Simulation summary

r²SCAN run on BaCaSr2Zn2Bi4 in Cm finished: volume per atom = 34 Å³/atom
SOGGA run on Hf₂Rh₂Zn in Immm, #71 finished: volume per atom = 17 Å³/atom
GGA-PBEsol run on RuRhCo₆ in Pmm2, #25, +2% biaxial strain in the (001) plane finished: volume per atom = 12 Å³/atom
r²SCAN run on SrAuCu₄ in P-6m2, #187 finished: volume per atom = 17 Å³/atom
r²SCAN+D3(BJ) run on C₆H₈N₂O₄S in P2₁/m, #11 finished: volume per atom = 10 Å³/atom
rVV10 run on C₁₀H₇Sb₃ in P-1, #2, at 3 GPa finished: volume per atom = 13 Å³/atom
GFN1-xTB (tight binding) run on AlB5N6 in P3m1, at 9 GPa finished: volume per atom = 7 Å³/atom
MACE-MPA-0 (machine-learned potential) run on Pd8Li in I4/mmm finished: volume per atom = 15 Å³/atom
r²SCAN run on ilmenite-type zinc metasilicate, +2.4% uniaxial strain along [0001] finished: volume per atom = 9 Å³/atom [observed: unstrained ZnSiO3 (C2/c): volume = 11.05 Å³/atom (diffraction)]
EAM (force field) run on CoNiAg2 in P-6m2 finished: volume per atom = 14 Å³/atom
optPBE-vdW run on NiCu6Zn in P4/mmm, -1.5% biaxial strain in the (001) plane finished: volume per atom = 12 Å³/atom
SevenNet-l3i5 (machine-learned potential) run on tetragonal yttrium oxychloride finished: volume per atom = 17 Å³/atom [observed: volume = 16.75 Å³/atom (diffraction)]
GGA-PBEsol run on Ta₂MoFe in Fm-3m, #225 finished: volume per atom = 15 Å³/atom
r²SCAN+rVV10 run on Si2H2Cl4 in P21/c, at 4 GPa finished: volume per atom = 18 Å³/atom
rVV10 run on MnCoZn2 in P4/mmm finished: volume per atom = 13 Å³/atom
GGA-PBEsol run on ordered Mg₀.₂Cd₀.₄Zn₀.₄O in I-4m2, #119, +1.6% biaxial strain in the (001) plane finished: volume per atom = 14 Å³/atom
DFT-LDA run on NaCl-type indium monotelluride, +2% uniaxial strain along [110] finished: volume per atom = 28 Å³/atom [observed: unstrained InTe (Fm-3m): volume = 29.22 Å³/atom (diffraction)]
DFT-LDA run on pyrochlore lead metastannate finished: volume per atom = 15 Å³/atom [observed: volume = 15.39 Å³/atom (diffraction)]
PET-OMat-S+D3(BJ) (machine-learned potential) run on rhombohedral erbium oxyfluoride finished: volume per atom = 13 Å³/atom
r²SCAN run on CuInSnTeSe3 in P1, -1.2% uniaxial strain along [010] finished: volume per atom = 28 Å³/atom
GGA-PBEsol run on YCu₃P₂ in P-3m1, #164 finished: volume per atom = 14 Å³/atom
GGA-PBEsol run on CuNiAl₁₂ in R-3, #148, -0.5% uniaxial strain along [11-20] finished: volume per atom = 15 Å³/atom
r²SCAN run on layered perovskite Ca₃Ti₂O₇, +0.75% biaxial strain in the (001) plane finished: volume per atom = 12 Å³/atom
optB86b-vdW run on Ba₂OTe in P4/nmm, #129 finished: volume per atom = 31 Å³/atom [observed: volume = 31.49 Å³/atom (200 K, diffraction)]